Formula & Space group & System & Theory & Remark & Result & expt. \\
\hline
orthorhombic MgSiN2 & Pna21 & -0.8% biaxial strain in the (001) plane & M06-SX & - & computed smallest direct gap 6.481 eV & MgSiN2 (Pna21): smallest direct gap = 6.35 eV (film, optical transmittance) \\
Ca$_4$BiTe$_2$Br & I4/mmm & pressure: 2 GPa & r²SCAN+D3(BJ)-ATM+SOC & - & computed smallest direct gap 0.895 eV & - \\
Ga2Al2PBi3 & P3m1 & - & PBE0 & doubtful: the k-mesh, or the interpolation on it, may be too coarse & computed smallest direct gap 0.532 eV & - \\
Hg$_2$Zn$_2$S$_3$Te & P3m1 & - & PBE0 & - & computed smallest direct gap 0.593 eV & - \\
Cd$_6$S$_3$SeTe$_2$ & P3m1 & - & HSE06 & - & computed smallest direct gap 0.729 eV; hole mass (harmonic mean over directions) 0.315 m_e & - \\
SrCaBi4O8 & Cm & +2.4% biaxial strain in the (100) plane, other dimensions held & optB88-vdW & - & computed smallest direct gap 2.813 eV & - \\
Y$_2$ScInN$_4$ & R3m & - & HSE06 & - & computed smallest direct gap 2.548 eV & - \\
hcp argon & P6$_3$/mmc & pressure: 2 GPa & HSE06+D3 & - & computed smallest direct gap 10.60 eV & Ar (fcc, Fm-3m) at ambient pressure: band gap = 14.2 eV \\
MgZn$_3$Te$_4$ & P-4m2 & - & PBEsol0 & - & computed smallest direct gap 2.907 eV & MgZn3Te4 (alloy, F-43m): band gap = 2.4 eV (UV-vis-NIR transmittance) \\
CsKOsO$_4$ & I-4 & using the CsRbOsO$_4$ cell parameters & HSE06 & - & computed smallest direct gap 2.709 eV & - \\
NiAs-type barium oxide & P6$_3$/mmc & under biaxial strain of -3% in the (11-20) plane, other dimensions fixed & HSE06 & - & computed smallest direct gap 3.773 eV; energy relative to the unstrained cell 21.74 meV/atom; mean in-plane stress, positive in tension -6.039 GPa & unstrained BaO (NaCl type, Fm-3m): smallest direct gap = 3.98 eV (single crystal, 2 K, direct gap at X point) \\
LaYV$_2$O$_8$ & I-4 & biaxially strained by -3% in the (100) plane & mBJ & - & computed smallest direct gap 3.538 eV & - \\
Ga$_4$AlSb$_2$As$_3$ & R3m & - & B3LYP & - & computed smallest direct gap 0.430 eV & - \\
ZnN$_2$ & C2/m & using the HgN$_2$ cell parameters & HISS & - & computed smallest direct gap 1.292 eV & - \\
Al4P3As & R3m & -1.5% biaxial strain in the (0001) plane & HSE06 & - & computed smallest direct gap 2.966 eV & - \\
GeSe (germanium selenide) & P3m1 & - & HSE06 & - & computed smallest direct gap 1.429 eV & GeSe (Pnma): smallest direct gap = 1.15 eV (single crystal, room-temperature absorption) \\
Sn4SSe2Te & R3m & - & r2SCAN & doubtful: the cells may differ in a second way, such as a distortion that only some of them made, so their differences needn't come from the stated change & computed smallest direct gap 0.298 eV & - \\
Sr$_2$AuO$_2$Br & R-3m & - & r²SCAN50 & - & computed smallest direct gap 6.771 eV & - \\
zinc-blende ZnS & F-43m & -0.5% biaxial strain in the (111) plane & ωB97X & - & computed smallest direct gap 8.058 eV & unstrained ZnS (β, F-43m): band gap = 3.54 eV (300 K) \\
Ba$_4$N$_2$HBr & R-3m & biaxially strained by -1.5% in the (0001) plane & r2SCAN & - & computed smallest direct gap 1.414 eV & - \\
NaNbSe2 & P63/mmc & - & HSE06@PBE & - & computed smallest direct gap 1.659 eV & - \\
CsYO$_2$ & P6$_3$/mmc & - & RS-DDH & - & computed smallest direct gap 5.141 eV & - \\
Sn$_2$HfSiO$_6$ & R3 & under biaxial strain of -3% in the (0001) plane, other dimensions fixed & r²SCAN+rVV10 & - & computed smallest direct gap 3.341 eV & - \\
SnS$_2$ (tin disulfide) & Ibam & - & rSCAN & - & computed smallest direct gap 2.424 eV & SnS2 (CdI2 type, P-3m1): smallest direct gap = 2.88 eV (single crystal, forbidden direct transitions, optical absorption) \\